First-principles data

At the GFN1-xTB (tight binding) level, rhombohedral Si$_7$Ge [#146] shows a volume of 20.5 Å³ per atom.

According to DFT (PBE), a $\mathrm{V_{Co}}^{0}$ center in tetragonal MoRu$_2$Co [#123] (32-atom cell, from the pure elements) has a formation energy of 2.60 eV.

According to PBE+D3, tetragonal Cs$_2$SnGeBr$_6$ [#123] (remark: doubtful: the gap is so narrow that the bands may be inverted) has a hole mass (harmonic mean over directions) of 0.043 m_e.

According to DFT-LDA, vacancy-ordered double perovskite cesium hexachlorostannate (remark: doubtful: it includes the strain energy of another functional's geometry) has a formation energy of -1.74 eV per atom.

At the DFT-LDA level, the (0001) face of hexagonal Mn$_3$Sn [#194] (6.5 Å film) (remark: doubtful: it includes the strain energy of another functional's geometry) shows a surface energy of 2.68 J/m².

According to DFT (PBE), the (11-20) face of rhombohedral CuGaPCl [#160] (5.8 Å film) has a surface energy of 0.42 J/m².

According to PBE+D3(BJ), orthorhombic Au$_4$BrCl$_3$ [#44] has a volume of 25.5 Å³ per atom.

According to DFT (r2SCAN), the (0001) face of hexagonal sodium bismuthide [#194] (8.4 Å film) has a mean distance to the nearest neighbour of 3.280 Å, a distance between the film's outermost nuclei of 5.612 Å and a shortest distance between two atoms of 3.089 Å.

According to MACE-MPA-0 (machine-learned potential), a $\mathrm{V_{In}}^{0}$ center in delafossite copper indium oxide (28-atom cell, from the pure elements) has a formation energy of 4.36 eV.

At the DFT (PBEsol) level, monoclinic In$_5$P$_3$As$_2$ [#8] shows a lattice constant a of 13.98 Å, a lattice constant b of 4.219 Å, a lattice constant c of 10.32 Å and a β of the conventional cell of 119.6 °.

According to DFT (PBEsol), orthorhombic TiPdSi$_2$ [#31] has a lattice constant a of 3.910 Å, a lattice constant b of 5.724 Å and a lattice constant c of 5.043 Å.

According to PBE+D3(BJ), a sheet of InAlS3 [Cm] (1 layer) has a mean electron effective mass of 0.45 electron masses.

At the PET-OMAD-S (machine-learned potential) level, a $\mathrm{V_{Hf}}^{0}$ center in trigonal HfTi$_2$N$_3$ [#164] (24-atom cell, from the pure elements) shows a formation energy of 2.93 eV.

According to MACE-MPA-0 (machine-learned potential), a $\mathrm{Pt_{Bi}}^{0}$ center in trigonal PdPtSbBi [#156] (36-atom cell, from the pure elements) has a formation energy of 1.30 eV.

According to DFT (PBEsol), hexagonal Mg$_3$ZnS$_4$ [#187] has a volume of 20.4 Å³ per atom.

At the DFT (PBEsol) level, cesium silver antimony chloride double perovskite shows a lattice constant a of 10.57 Å, a density of 3.979 g/cm³, a mean distance to the nearest neighbour of 2.861 Å and a mean distance from Cs to its 12 nearest neighbours of 3.738 Å. Experiment gives it a = 10.713 Å (powder X-ray diffraction).

According to DFT (PBE), a $\mathrm{C_{N}}$ center (next to 2 Ge and 1 Si) in hexagonal Ge$_3$Si$_3$N$_8$ [#174] (1 in 16) has a lattice constant a of 7.930 Å, a lattice constant c of 3.041 Å, a mean distance from the doped site to its 3 nearest neighbours of 1.865 Å and a change in volume per atom of 1.100 %.

At the DFT (r2SCAN) level, a $\mathrm{Cl_{S}}$ center (next to 3 Re) in rhombohedral MoRe$_3$S$_4$Te$_4$ [#160] (1 in 8) shows a lattice constant a of 7.152 Å, a lattice constant c of 17.77 Å, a mean distance from the doped site to its 3 nearest neighbours of 2.408 Å and a change in volume per atom of -0.089 %.

According to PBE+D3(BJ), tetragonal cupric oxide [#131] has a density of states within about 0.2 eV of the Fermi level of 0.559 states/eV per atom and a mean Fermi velocity of 2.950 10⁵ m/s.

At the RPBE level, the (100) surface of ZrCuSiAs [P4/nmm] (3.6 Å film) shows a density of states within about 0.2 eV of the Fermi level of 0.648 states/eV per atom.

At the DFT (PBE) level, a $\mathrm{Cd_{In}}$ center in trigonal InAl$_3$N$_4$ [#156] (1 in 4) shows a lattice constant a of 3.212 Å, a lattice constant c of 10.64 Å, a mean distance from the doped site to its 4 nearest neighbours of 2.183 Å and a change in volume per atom of -0.189 %.

According to DFT (PBE), a $\mathrm{I_{Te}}$ center in a sheet of HfSeTe (14.3% I) (remark: doubtful) has a work function of 4.48 eV.

According to DFT-LDA, a neutral Mg vacancy in NaMgAs [P4/nmm] (48-atom cell, from the pure elements) (remark: doubtful: it includes the strain energy of another functional's geometry) has a formation energy of 3.15 eV.

According to RPBE, a $\mathrm{H_{i}}^{0}$ center in triclinic Ge$_3$Si$_7$ [#1] (30-atom cell, Ge-rich) (remark: doubtful: it includes the strain energy of another functional's geometry) has a formation energy of 1.72 eV.